Within SevenNet-0 (machine-learned potential), GaGeO3 in P-31m is found to have a polycrystalline shear modulus in the Voigt-Reuss-Hill approximation of 39.89 GPa, an isotropic Young's modulus in the Voigt–Reuss–Hill (VRH) scheme of 106.3 GPa, an elastic stiffness coefficient c11 of 213.2 GPa, an elastic stiffness coefficient c12 of 85.97 GPa, an elastic stiffness coefficient c13 of 58.06 GPa and an elastic stiffness coefficient c33 of 145.5 GPa.
Within WC, GeF3 in Fm-3m is found to have a formation energy of -2.27 eV/atom.
CaO in F-43m was studied in WC, where its average volume per atom equals 17.4 Å³/atom. In experiments on CaO (Fm-3m), the volume is 13.91 Å³/atom (diffraction).
Within optB88-vdW, Cr3WSb8 in P422 is found to have a computed band-gap energy of 0.00 eV.
Within r²SCAN, elpasolite K2LiAlH6 is found to have an average volume per atom of 11.8 Å³/atom.
Within GGA-PBEsol, IrIn6 in P4/mmm (-3% biaxial strain in the (001) plane, other dimensions held) is found to have a lowest zone-center optical phonon frequency (negative if imaginary) of 33.06 cm^-1.
Within r2SCANh, FrTl2NbS4 in I-42m (+1.6% uniaxial strain along [110], other dimensions held) is found to have a computed band-gap energy of 3.45 eV.
YAsTe in P4/nmm was studied in AM05, where its mean density of states in a window of roughly ±0.2 eV centred on E_F equals 0.344 states/eV per atom.
Mg2HgZn5Se8 in P3m1 (+3% uniaxial strain along [11-20], other dimensions held) was studied in r²SCAN, where its lowest zone-center optical phonon frequency (negative if imaginary) equals 18.25 cm^-1.
BaSnF6 in R-3m (+2% uniaxial strain along [11-20], other dimensions held) was studied in r²SCAN, where its static dielectric constant equals 9.2.
Within r2SCAN+D3(BJ), ZrSnBr8 in P2 is found to have a lowest zone-center optical phonon frequency (negative if imaginary) of 31.40 cm^-1.
Within r²SCAN, MAX-phase Zr2InN (+0.75% biaxial strain in the (0001) plane) is found to have a lowest zone-center optical phonon frequency (negative if imaginary) of 66.24 cm^-1.
Within r²SCAN, SrCuGa2Sn in Imm2 is found to have a bulk resistivity at room temperature of 18.5 μΩ cm.
Within MACE-MPA-0 (machine-learned potential), Ga3AlPAs3 in R3m (at 4 GPa) is found to have an average volume per atom of 21.8 Å³/atom.
Within BEEF-vdW, Ba4MnZn3Ge4 in I-42m is found to have a mean density of states in a window of roughly ±0.4 eV centred on E_F of 0.275 states/eV per atom, a degree of spin polarisation around E_F of 9.58 % and a largest on-site spin moment of 3.835 Bohr magnetons.
Within HSE06+D3, SrCaI4 in P2/m (-2% biaxial strain in the (100) plane) is found to have a maximum distance from I to its first-shell neighbors of 3.258 angstrom and a strain perpendicular to the (100) plane of 1.637 %.